Computed values

With revPBE+D3, we obtain for half-Heusler TiNiSn [F-43m] a ΔH_f of -0.53 eV atom⁻¹. With r²SCANh, we obtain for Pb2Nb2O3(SeO3)4 [C2/c] a unit-cell parameter a of 26.614 Å, a lattice parameter b of 7.054 Å, a c of 7.690 Å and a unit cell parameter beta of 94.44 deg. Calculations on Ti2InC MAX phase with r²SCAN+rVV10 yield an average volume per atom of 14.9 Å3/atom. Calculations on manganosite (MnO) with r²SCAN+rVV10 yield an atomization energy per atom of 5.07 eV atom⁻¹. When it is measured, the cohesive energy is 4.76 eV per atom (cubic, atomization enthalpy at 298 K, thermochemical cycle). With HSEsol, we obtain for LaOs2 [P63/mmc] a ΔH_f of 0.02 eV atom⁻¹. With optB86b-vdW, we obtain for B2 PdAl [Pm-3m] an average volume per atom of 14.3 Å3/atom. With DFT-PBEsol, we obtain for LiClO4 [Pnma] a lattice parameter b of 6.859 Å and a c of 4.864 Å. In the lab, LiClO4 (Pnma) shows a = 8.657, b = 6.913, c = 4.832 Å (diffraction, on the paper's own axes). Calculations on rock salt EuS [Fm-3m] with DFT-r2SCAN yield a unit-cell parameter a of 5.874 Å. In experiments on it, a = 5.97 Å. Calculations on LiYbW2O8 [P2/c] with DFT-r2SCAN yield a magnetic moment of 0.08 μB/atom. Calculations on Ru2TiGe [Fm-3m] with r²SCAN+rVV10 yield an atomization energy per atom of 6.37 eV atom⁻¹. With vdW-DF-cx, we obtain for BaMnF4 [Cmc21] a unit-cell parameter a of 4.248 Å, a lattice parameter b of 15.044 Å and a c of 5.917 Å. When it is measured, a = 4.219, b = 15.098, c = 6.001 Å (245 K, diffraction, on the paper's own axes). With LAK, we obtain for ZrSeS [P3m1] an average volume per atom of 25.9 Å3/atom. With rev-vdW-DF2, we obtain for CsYZnSe3 [Cmcm] a ΔH_f of -1.46 eV atom⁻¹. With DFT-r2SCAN, we obtain for danburite (CaSi2B2O8) a static relative permittivity of 7.0. When it is measured, the static permittivity is 6.74 (by parallel-plate capacitance, on a single crystal). With vdW-DF3-opt2, we obtain for TiAl3-type TaPd3 a unit-cell parameter a of 3.899 Å and a c of 8.002 Å. Measurements on it find a = 3.88, c = 7.978 Å (D022). With HSEsol, we obtain for La2Zr2O7 [Fd-3m] a calculated smallest direct band-gap energy E_g,dir of 5.57 eV. Calculations on EuMnO3 [Pnma] with rev-vdW-DF2 yield a magnetic moment of 0.63 μB/atom. With PBE0, we obtain for tetragonal BaTiO3 [P4mm] a calculated smallest direct band-gap energy E_g,dir of 4.61 eV. Experiment gives it a smallest direct gap of 3.05 eV (298 K, optical absorption). Calculations on η-carbide-type Ti4Ni2O with HSE06+D3 yield an isotropic modulus of rigidity of 124 GPa, a Young's modulus of a randomly oriented polycrystal of 310 GPa, an isotropic Poisson ratio ν of 0.251, an elastic stiffness coefficient c11 of 363 GPa, an elastic stiffness coefficient c12 of 129 GPa and an elastic stiffness coefficient c13 of 129 GPa. In the lab, Ti4Ni2O (phase not stated) shows a Young's modulus of 261.9 GPa (reaction phase in brazed joint, nanoindentation). With DFT-PBE, we obtain for Cu6Sn5 [C2/c] a bulk modulus of 81 GPa. Measurements on Cu6Sn5 (C2/c) find a bulk modulus of 84.4 GPa (ultrasonic pulse-echo). With rev-vdW-DF2, we obtain for NaH3Se2O6 [P2_1/c] a ΔH_f of -1.08 eV atom⁻¹. When it is measured, the formation enthalpy is -1316.6 kJ/mol (single crystal, 298.15 K, solution/reaction calorimetry). With r²SCAN0, we obtain for KYbSiS4 [P2_1] (on the r2SCAN structure) a calculated smallest direct band-gap energy E_g,dir of 3.67 eV. With DFT-HSE06, we obtain for NaSmP2S6 [P2_1/c] an average volume per atom of 22.6 Å3/atom. In the lab, NaSmP2S6 (P21/c) shows a volume of 21.80 Å³/atom (diffraction). Calculations on hematite (Fe2O3) with DFT-PBEsol yield an elastic stiffness coefficient c33 of 276 GPa, an elastic stiffness coefficient c44 of 70.9 GPa and an elastic stiffness coefficient c66 of 77.7 GPa. Experimentally, it has a C33 of 299.2 GPa (single crystal, 298 K, ultrasonic), a C44 of 85 GPa (hematite, single crystal) and a C66 of 93.5 GPa (hematite, single crystal). Calculations on geikielite (MgTiO3) with SCAN yield a unit-cell parameter a of 5.040 Å and a c of 13.829 Å. Experimentally, it has a = 5.054, c = 13.905 Å (geikielite, powder, 298 K, after cooling from 890 C, X-ray diffraction). Calculations on Rh2TiSn [I4/mmm] with rev-vdW-DF2 yield a ΔH_f of -0.73 eV atom⁻¹. With PBE0, we obtain for huntite-type GdFe3(BO3)4 a unit-cell parameter a of 9.551 Å and a c of 7.607 Å. Measurements on it find a = 9.52, c = 7.544 Å (trigonal huntite type, single crystal, 293 K, hexagonal setting, single-crystal X-ray diffraction). With PBE0, we obtain for stibnite Sb2S3 an isotropic modulus of rigidity of 11.5 GPa, a Young's modulus of a randomly oriented polycrystal of 28.2 GPa, an isotropic Poisson ratio ν of 0.226, an elastic stiffness coefficient c11 of 13.4 GPa, an elastic stiffness coefficient c12 of 9.1 GPa and an elastic stiffness coefficient c13 of 6.0 GPa. Calculations on chalcostibite CuSbS2 [Pnma] with DFT (LDA) yield a ΔH_f of -0.31 eV atom⁻¹. In experiments on CuSbS2 (Pnma), the formation enthalpy is -119 kJ/mol (298 K, EMF). Calculations on Cs2HgSn3S8 [P212121] with HSE06+D3 yield a calculated smallest direct band-gap energy E_g,dir of 2.62 eV. When Cs2HgSn3S8 (P212121) is measured, the band gap is 2.72 eV (orthorhombic). With G₀W₀@PBE, we obtain for YAH (YAlO3) (on the r2SCAN structure) a calculated electronic band gap of 5.87 eV. With PBE+D3, we obtain for inverse spinel Fe2TiO4 [Imma] (remark: D3 may have made this false) a bulk modulus of 168 GPa. Experiment gives Fe2TiO4 (spinel, Fd-3m) a bulk modulus of 147 GPa.